TaNb₃C₂Se₄ (Cm) by r2SCAN+D3(BJ) -> atomic volume 17 Å³ per atom
Sc₂Cu₃In₂ (R3̄m) by MACE-MPA-0 (machine-learned potential) -> isotropic shear modulus μ (Hill approximation) 20.75 GPa, Young's modulus (Voigt–Reuss–Hill average) 56.49 GPa, elastic constant C11 113.2 GPa, elastic constant C12 69.45 GPa, elastic constant C13 45.58 GPa, elastic constant C33 82.30 GPa
Mg₄HgSe₂Te₃ (Imm2) by r²SCAN -> heat of formation -1.0 eV atom⁻¹
InGaSSe (P63mc), +2.25% shear strain between [1-100] and [0001] by r2SCAN+D3(BJ) -> strain-induced change in total energy 0.344 meV per atom, shear stress τ 0.191 GPa
NiSn4 (I4/mmm) by MACE-MPA-0 (machine-learned potential) -> lowest optical phonon frequency at Γ (imaginary shown as negative) 18.53 1/cm
Ir2As2TeSe (P21) by r²SCAN -> average high-frequency dielectric constant 16.37, long-wavelength refractive index n∞ averaged over polarisation directions 4.046
Hf3NbCN3 (Pmmm) by MACE-MPA-0 (machine-learned potential) -> bulk modulus B 294 GPa
Lu₃GeSe₂ (Immm) by optB88-vdW -> lowest optical phonon frequency at Γ (imaginary shown as negative) -38.03 1/cm
ordered Zr₂.₅Ti₀.₅Sn (I4/mmm), shear strain of +1.5% between the [001] and [110] directions by PET-OMat-S (machine-learned potential) -> strain-induced change in total energy 0.910 meV per atom, shear stress τ 0.883 GPa
VWMo₂Si₈ (P4/mmm) by MS0 -> mean density of states in a window of roughly ±0.4 eV centred on EF 0.224 states/eV per atom
Mg2Cd3Se2Te3 (Imm2), at 2 GPa by r²SCAN (remark: without LO-TO splitting) -> highest phonon wavenumber at q = 0 (without LO–TO splitting) 304 1/cm
TiNbAlN (P6̄m2) by LDA -> atomic volume 13 Å³ per atom
Cd₃HgS₃Se (R3m) by LDA -> electron effective mass m* 0.04 mₑ
Nb₃Ru (Pm3̄n) by GGA-PBEsol -> mean density of states in a window of roughly ±0.2 eV centred on EF 0.726 states/eV per atom, energy difference ΔE with respect to the P4/mmm phase 8.64 meV per atom
Ba3CoO6 (C2/m) by r²SCAN (remark: without LO-TO splitting) -> highest phonon wavenumber at q = 0 (without LO–TO splitting) 653 1/cm
TiV₂Ir (F4̄3m) by r²SCAN -> heat of formation -0.5 eV atom⁻¹
GaAlNAs (P-4m2) by r²SCAN -> atomic volume 16 Å³ per atom
Nb2Ta3 (C2/m) by HSE (remark: without LO-TO splitting) -> highest phonon wavenumber at q = 0 (without LO–TO splitting) 178 1/cm
NbSn₂PtS₈ (P2/m) by r2SCAN+D3(BJ) -> computed Eg 0.0 eV
Ru₂Rh₄In₅Ga (I4mm), uniaxial strain ∥ [110]: +1% by r²SCAN -> lowest optical phonon frequency at Γ (imaginary shown as negative) 71.58 1/cm
In₃GaS₃Se₃ (R3) by GGA-PBEsol -> bulk modulus B 73 GPa
CsPtO6I (P312) by MACE-MPA-0 (machine-learned potential) -> atomic volume 19 Å³ per atom
SrCu2SiS4 (I-42m), +1.2% biaxial strain in the (001) plane by r²SCAN -> (001) out-of-plane strain -2.138 %
Li₇TaO₆ (R3), -1.2% (0001) biaxial strain by HSE -> computed Eg 5.7 eV
V₂WIn (P4/mmm) by GGA-PBEsol (remark: without LO-TO splitting) -> highest phonon wavenumber at q = 0 (without LO–TO splitting) 279 1/cm
Ce₂FeCo₃P₄ (C222) by GGA-PBEsol -> mean separation ⟨d⟩ between cobalt and its 4 closest neighbors 2.228 Å
ordered PdIn₀.₅Ga₀.₅ (P4/mmm) by GGA-PBEsol -> νH 0.382, aggregate compressional wave velocity VP 4.290 km/s, vt (polycrystal) 1.877 km/s, elastic Debye temperature θD 251.7 K
Nb₂TiMo (F4̄3m) by MS-PBEl -> mean density of states in a window of roughly ±0.2 eV centred on EF 1.497 states/eV per atom, ⟨vF⟩ 4.451 10⁵ m/s
indium orthotantalate (Cmmm), shear strain of +4.5% between the [010] and [100] directions by r²SCAN -> lowest optical phonon frequency at Γ (imaginary shown as negative) 11.65 1/cm, average high-frequency dielectric constant 4.592, long-wavelength refractive index n∞ averaged over polarisation directions 2.143
SrAu₃ (R3̄m), in the unit cell of SrZn₃ by HSE -> computed Eg 0.0 eV
gallium(III) antimonide (P4₂/mnm) by optB88-vdW (remark: without LO-TO splitting) -> highest phonon wavenumber at q = 0 (without LO–TO splitting) 231 1/cm; vs observed: GaSb (F-43m): highest zone-centre phonon 226 cm⁻¹ (by Raman scattering, on a bulk sample)
YNi3Zn2 (P6/mmm) by GGA-PBEsol -> heat of formation -0.4 eV atom⁻¹